Calculated properties

Compound & Space group & Case & Method & Remark & Result & observed \\
\hline
DyRu₂Si₂ & I4/mmm & - & r2SCAN & - & density of states within about 0.2 eV of the Fermi energy 1.301 states/eV per atom; spin polarisation of the electronic states near the Fermi level -63.36 %; largest on-site spin moment 4.623 μB & ordered moment 9.33 μB (for Dy) \\
Co₂Pt₅Ni₃ & C2/m & -0.8% biaxial strain in the (001) plane & r2SCAN & - & magnetic moment 0.87 Bohr magnetons per atom & - \\
Rh₂Pt₂Cu₃ & C2/m & - & HSE06 & - & atomic volume 13.5 Å3/atom & - \\
cubic perovskite KZnF₃ & - & -1.2% biaxial strain in the (110) plane & PBEsol & - & total energy per atom referenced to zero strain 2.030 meV/atom; direction-averaged in-plane stress σip (positive for tension) -1.674 GPa & - \\
ScF3 & P63/mmc & - & r2SCAN & - & atomic volume 9.9 Å3/atom & ScF3 (Pm-3m): volume 16.15 Å³/atom (300 K, diffraction) \\
Nb₃Si₂ & P4/mbm & -1.6% biaxial strain in the (100) plane & MACE-MPA-0 (machine-learned potential) & - & total energy per atom referenced to zero strain 10.02 meV/atom; direction-averaged in-plane stress σip (positive for tension) -6.576 GPa & - \\
PO₂ & P2₁/c & - & rev-vdW-DF2 & doubtful: two programs disagree under rev-vdW-DF2 & Hill-averaged Poisson ratio 0.174 & - \\
HfTi2Ni4Sb4 & Ama2 & - & r2SCAN & doubtful & harmonic mean of the directional hole effective masses 0.633 mₑ & - \\
Bi₂GaS₄I & C2/m & on the lattice of Bi2InS4I & HSE06 & - & calculated VBM–CBM gap 1.95 eV & - \\
AgZnGaS₃ & Cm & +1% biaxial strain in the (001) plane & HSE06 & - & electron effective mass 0.20 mₑ & - \\
TiCoGe & P6̄2m & - & r2SCAN & doubtful: it relaxed to a cell whose proportions differ from the given one's by over 8% & density of states within about 0.2 eV of the Fermi energy 0.492 states/eV per atom; spin polarisation of the electronic states near the Fermi level 31.64 %; G_VRH 85.02 GPa; VRH Young's modulus 217.5 GPa; C11 273.7 GPa; C12 76.91 GPa & - \\
Rh₇Sn₃ & C2/m & - & r2SCAN & - & atomic volume 15.5 Å3/atom & - \\